orthorhombic NiLi₂F₅ [Immm] was studied in r2SCAN+U, where its maximum on-site magnetic moment equals 0.89 Bohr magnetons, its magnetization equals 0.00 T and its energy by which FM order is favored over the best competing order equals -78 meV per magnetic atom. In experiments on Mn2O3 (Pbca), the ordered moment is 3.3 μB (for Mn, 2 K, neutron powder diffraction). monoclinic Mn₂O₃ (dimanganese trioxide) [C2/c] was studied in r2SCAN+U, where its maximum on-site magnetic moment equals 3.29 Bohr magnetons, its magnetization equals 0.00 T and its energy by which FM order is favored over the best competing order equals -14.7 meV per magnetic atom. orthorhombic In₄Au₂Np₂Y₃ [Pbam] was studied in DFT-r2SCAN (remark: the magnetic order is undecided), where its maximum on-site magnetic moment equals 3.87 Bohr magnetons, its magnetization equals 0.38 T and its unsigned degree of spin polarisation at E_F equals 0.0 %. Within DFT-r2SCAN, hexagonal Ti₂Zr [P6/mmm] is found to have a maximum on-site magnetic moment of 0.13 Bohr magnetons and an unsigned degree of spin polarisation at E_F of 2 %. Within DFT-r2SCAN, rhombohedral Be₃NiFe₂ [R3̄m] is found to have a maximum on-site magnetic moment of 2.67 Bohr magnetons, a magnetization of 1.04 T, an unsigned degree of spin polarisation at E_F of 51 % and an energy by which FM order is favored over the best competing order of 36 meV per magnetic atom. LiV2O4 [Imma] was studied in r2SCAN+U, where its maximum on-site magnetic moment equals 1.38 Bohr magnetons, its magnetization equals 0.50 T and its energy by which FM order is favored over the best competing order equals 5 meV per magnetic atom. Cs2AgIrO5 [Fmm2] was studied in DFT-r2SCAN, where its maximum on-site magnetic moment equals 0.59 Bohr magnetons, its magnetization equals 0.00 T and its energy by which FM order is favored over the best competing order equals -3 meV per magnetic atom. MnVO3 [P-1] was studied in r2SCAN+U+rVV10, where its maximum on-site magnetic moment equals 4.06 Bohr magnetons, its magnetization equals 0.00 T and its energy by which FM order is favored over the best competing order equals -6 meV per magnetic atom. monoclinic ReMgLa₂O₆ [P2₁/c] was studied in DFT-r2SCAN, where its maximum on-site magnetic moment equals 1.28 Bohr magnetons, its magnetization equals 0.00 T and its energy by which FM order is favored over the best competing order equals -456 meV per magnetic atom. hexagonal Fe₂CsO₃F [P6₃22] was studied in DFT-r2SCAN, where its maximum on-site magnetic moment equals 3.47 Bohr magnetons, its magnetization equals 0.00 T and its energy by which FM order is favored over the best competing order equals -483 meV per magnetic atom. rhombohedral CuLiO₂ [R3̄m] was studied in r2SCAN+rVV10, where its maximum on-site magnetic moment equals 1.01 Bohr magnetons, its magnetization equals 0.00 T and its energy by which FM order is favored over the best competing order equals -12.9 meV per magnetic atom. Hf2ZrV3Al3 [R-3m] was studied in DFT-r2SCAN, where its maximum on-site magnetic moment equals 1.16 Bohr magnetons, its magnetization equals 0.08 T, its unsigned degree of spin polarisation at E_F equals 2 % and its energy by which FM order is favored over the best competing order equals -10 meV per magnetic atom. Within DFT-r2SCAN, monoclinic Cu₃Ba₄TeO₁₂ [C2/m] is found to have a maximum on-site magnetic moment of 0.91 Bohr magnetons, a magnetization of 0.00 T and an energy by which FM order is favored over the best competing order of -30 meV per magnetic atom. Within DFT-r2SCAN, trigonal MnLiCs₂H₆ [P3̄m1] (remark: the magnetic order is undecided) is found to have a maximum on-site magnetic moment of 1.59 Bohr magnetons, a magnetization of 0.00 T and an energy by which FM order is favored over the best competing order of 0.0 meV per magnetic atom. trigonal TiCa₂F₆ [P3̄m1] was studied in DFT-r2SCAN, where its maximum on-site magnetic moment equals 1.46 Bohr magnetons, its magnetization equals 0.20 T and its energy by which FM order is favored over the best competing order equals 0.0 meV per magnetic atom. Within r2SCAN+U, Cr2O3F [Pmc21] is found to have a maximum on-site magnetic moment of 2.26 Bohr magnetons, a magnetization of 0.91 T, an unsigned degree of spin polarisation at E_F of 100 % and an energy by which FM order is favored over the best competing order of 38 meV per magnetic atom. V3O7 [P63/m] was studied in r2SCAN+U (remark: the magnetic order is undecided), where its maximum on-site magnetic moment equals 0.28 Bohr magnetons, its magnetization equals 0.08 T, its unsigned degree of spin polarisation at E_F equals 100 % and its energy by which FM order is favored over the best competing order equals 1 meV per magnetic atom. RuI2F4 [C2/m] was studied in r2SCAN+rVV10, where its maximum on-site magnetic moment equals 1.14 Bohr magnetons, its magnetization equals 0.00 T and its energy by which FM order is favored over the best competing order equals -6 meV per magnetic atom. Experiment gives BiMnO3 (monoclinic perovskite, C2) an ordered moment of 3.2 μB (for Mn, 20 K, neutron powder diffraction). Experiment gives BiMnO3 (phase not stated) a saturation moment per atom of 0.72 μB (bulk, low temperature, per perovskite unit cell). Within r2SCAN+U, BiMnO3 [P21/c] is found to have a maximum on-site magnetic moment of 3.99 Bohr magnetons, a magnetization of 0.77 T and an energy by which FM order is favored over the best competing order of 60 meV per magnetic atom. Cs2TiVBr6 [P-3m1] was studied in r2SCAN+U (remark: the magnetic order is undecided), where its maximum on-site magnetic moment equals 2.58 Bohr magnetons, its magnetization equals 0.00 T and its energy by which FM order is favored over the best competing order equals 0.0 meV per magnetic atom. Within DFT-PBE, orthorhombic samarium orthochromite (remark: 4f moments left out) is found to have a maximum on-site magnetic moment of 2.25 Bohr magnetons, a magnetization of 0.00 T and an energy by which FM order is favored over the best competing order of -58 meV per magnetic atom. MnFeF6 [P21/c] was studied in r2SCAN+U (remark: the magnetic order is undecided), where its maximum on-site magnetic moment equals 4.09 Bohr magnetons, its magnetization equals 0.46 T and its energy by which FM order is favored over the best competing order equals -52 meV per magnetic atom. tetragonal WRbCl₄ [P4/mmm] was studied in r2SCAN+U+rVV10, where its maximum on-site magnetic moment equals 1.85 Bohr magnetons, its magnetization equals 0.00 T and its energy by which FM order is favored over the best competing order equals -123.4 meV per magnetic atom. UIrGe2 [Immm] was studied in DFT-r2SCAN, where its maximum on-site magnetic moment equals 2.44 Bohr magnetons, its magnetization equals 0.00 T, its unsigned degree of spin polarisation at E_F equals 0.0 % and its energy by which FM order is favored over the best competing order equals -42 meV per magnetic atom.